Computed values

Y3TaO7 (P-1) / HSE06 / calculated largest spacing between adjacent energy levels near the Fermi level: 5.308 eV / calculated ε(lowest unoccupied) − ε(highest occupied): 5.308 eV
Gd3YO6 (R-3), substitutional nitrogen on the oxygen site (site 2 of 2), 8.33% N / r2SCAN / calculated largest spacing between adjacent energy levels near the Fermi level: 2.359 eV / calculated ε(lowest unoccupied) − ε(highest occupied): 1.219 eV
InSiTe3 (P-31m), substitutional lutetium on the indium site, 1 in 6 / r²SCAN+D3(BJ) / calculated largest spacing between adjacent energy levels near the Fermi level: 0.798 eV / calculated ε(lowest unoccupied) − ε(highest occupied): 0.798 eV
LaAgCu2F8 (C2), substitutional gold on the copper site (site 2 of 2), 1 in 4 / HSE06 / calculated largest spacing between adjacent energy levels near the Fermi level: 3.071 eV / calculated ε(lowest unoccupied) − ε(highest occupied): 0.000 eV
In4Al3P7 (R3m), substitutional carbon on the phosphorus site (site 4 of 7), 1 in 21 / HSE06 / calculated largest spacing between adjacent energy levels near the Fermi level: 1.589 eV / calculated ε(lowest unoccupied) − ε(highest occupied): 0.000 eV
2H-WTe2 (P63/mmc), substitutional tin on the tellurium site, 1 in 16 / DD-RSH-CAM (remark: doubtful: the moment doesn't fit the electron count, so bands are partly filled on this k-mesh) / calculated largest spacing between adjacent energy levels near the Fermi level: 0.229 eV / calculated ε(lowest unoccupied) − ε(highest occupied): 0.000 eV / M_tot per cell: 1 Bohr magnetons / maximum local spin moment: 0.170 Bohr magnetons; vs expt.: WTe2 (6-layer polytype, Pmn21): band gap = 0.03 eV (film, doped, 2 layers, 10 K, ARPES)
alpha-V2O5 / DSH / calculated largest spacing between adjacent energy levels near the Fermi level: 4.626 eV / calculated ε(lowest unoccupied) − ε(highest occupied): 4.626 eV; vs expt.: band gap = 2.3 eV
MgY2SiO6 (R-3), neutral magnesium-site vacancy, 40-atom cell / HSE06 / calculated largest spacing between adjacent energy levels near the Fermi level: 6.340 eV / calculated ε(lowest unoccupied) − ε(highest occupied): 0.293 eV / M_tot per cell: 2 Bohr magnetons / maximum local spin moment: 0.275 Bohr magnetons
LiCoC4O4 (P-43m), substitutional boron on the carbon site, 12.5% B / AM05 / calculated largest spacing between adjacent energy levels near the Fermi level: 2.845 eV / calculated ε(lowest unoccupied) − ε(highest occupied): 0.536 eV
Hg2SeTe (I-42d) / PBE0 / calculated largest spacing between adjacent energy levels near the Fermi level: 0.986 eV / calculated ε(lowest unoccupied) − ε(highest occupied): 0.986 eV
Sc2CF2, neutral scandium-site vacancy in a sheet, 35-atom cell / PBEsol / calculated largest spacing between adjacent energy levels near the Fermi level: 1.027 eV / calculated ε(lowest unoccupied) − ε(highest occupied): 0.000 eV
Cs2As3 (Fmmm), substitutional tin on the arsenic site (site 2 of 2), 1 in 18 / r2SCAN (remark: doubtful) / calculated largest spacing between adjacent energy levels near the Fermi level: 0.286 eV
CaTlTeI (R3m), neutral tellurium-site vacancy, 28-atom cell / HSE06 / calculated largest spacing between adjacent energy levels near the Fermi level: 1.437 eV / calculated ε(lowest unoccupied) − ε(highest occupied): 1.251 eV
In2Ga3P2Sb3 (Cm) / r²SCAN+D3(BJ) / calculated largest spacing between adjacent energy levels near the Fermi level: 0.266 eV / calculated ε(lowest unoccupied) − ε(highest occupied): 0.266 eV
Ga2Al2P3As (P3m1), neutral aluminum-site vacancy (next to 4 P), 32-atom cell / LDA (remark: doubtful: the moment doesn't fit the electron count, so bands are partly filled on this k-mesh) / calculated largest spacing between adjacent energy levels near the Fermi level: 0.950 eV / calculated ε(lowest unoccupied) − ε(highest occupied): 0.000 eV
In5Al2PAs6 (Imm2), substitutional hafnium on the indium site (site 2 of 5), 1 in 10 / HSE06 (remark: doubtful: a missing or small moment may come from starting with too little spin, or none) / calculated largest spacing between adjacent energy levels near the Fermi level: 1.044 eV / M_tot per cell: 0.000 Bohr magnetons / maximum local spin moment: 0.000 Bohr magnetons